HISS gives InGaS3 (P21/m) a theoretical E_g (direct) of 3.135 eV. When InGaS3 (P61) is measured, the band gap is 2.73 eV (imaging spectroscopic ellipsometry).
optB86b-vdW gives wurtzite CdSe (P63mc) (-1.5% uniaxial strain along [11-20]) an atomic volume of 29.0 Å³ per atom. As measured, unstrained CdSe (P63mc) has a volume of 28.05 Å³/atom (diffraction).
WC gives Pt6CdAg3 (Pm, no. 6) (remark: doubtful: it includes the strain energy of another functional's geometry) an E_mix (ref. Pt3Ag2 and Pt3Cd2, both R-3m) of -21.16 meV/atom.
LDA predicts that cubic CaHfF6 has a formation energy from the elements of -4.05 eV per atom.
PET-OMat-S (machine-learned potential) predicts that LaPd4Al3 (R-3m, no. 166) has an atomic volume of 18.0 Å³ per atom.
PBEsol predicts that Ti3MoCu2 (P4/mmm, no. 123) has an atomic volume of 14.5 Å³ per atom.
LDA predicts that Si3C2Ge (I-4m2) (-1.5% biaxial strain in the (100) plane) has a density of electronic states g(E) within roughly 0.2 eV on either side of the Fermi level of 0.152 states/eV per atom.
r2SCAN+D3(BJ) gives Zr2SSe2Te (Pm, no. 6) ([001] axis strained uniaxially by +1.6%) an atomic volume of 27.0 Å³ per atom.
PBEsol gives ordered Ga0.5Al0.5N (P3m1, no. 156) (remark: without LO-TO splitting) a highest-frequency Γ mode without LO–TO splitting of 700 cm^-1.
MS-B86bl predicts that Sc2C (R-3m) has an atomic volume of 18.1 Å³ per atom.
r2SCAN predicts that NaCl-type barium monoxide ((110)-plane biaxial strain: +1%) has an atomic volume of 21.5 Å³ per atom.
AM05 predicts that Ca2MgN2 (C2/m, no. 12) ((001)-plane biaxial strain: +0.5%) has a theoretical E_g (direct) of 0.252 eV.
PET-OMAD-S (machine-learned potential) gives CaIrRuSn2 (I-4m2, no. 119) an elastic stiffness constant C44 of 22.30 GPa, a Voigt-Reuss-Hill Poisson ratio ν_VRH of 0.364, a polycrystalline longitudinal sound velocity of 3.925 km s⁻¹, a polycrystalline shear wave velocity of 1.816 km s⁻¹ and an elastic-constant Debye temperature T_D of 219.4 K.
PBEsol gives Sn5GeS2Se2Te2 (Cm) a highest Gamma-point phonon wavenumber of the calculated cell of 201.9 cm^-1.
r2SCAN predicts that TiNb2Ni2Ru (I4/mmm) has a D_calc of 8.747 g/cc, an average distance from each atom to its closest neighbor of 2.626 angstrom, a lattice parameter a of 4.042 angstrom, a cell length c of 21.02 angstrom, a mean Ru–neighbor distance (14 nearest neighbors) of 2.823 angstrom and a mean Ni–neighbor distance (14 nearest neighbors) of 2.858 angstrom.
rev-vdW-DF2 gives YLuRu4Ge2Si2 (Amm2, no. 38) a formation energy from the elements of -0.71 eV per atom.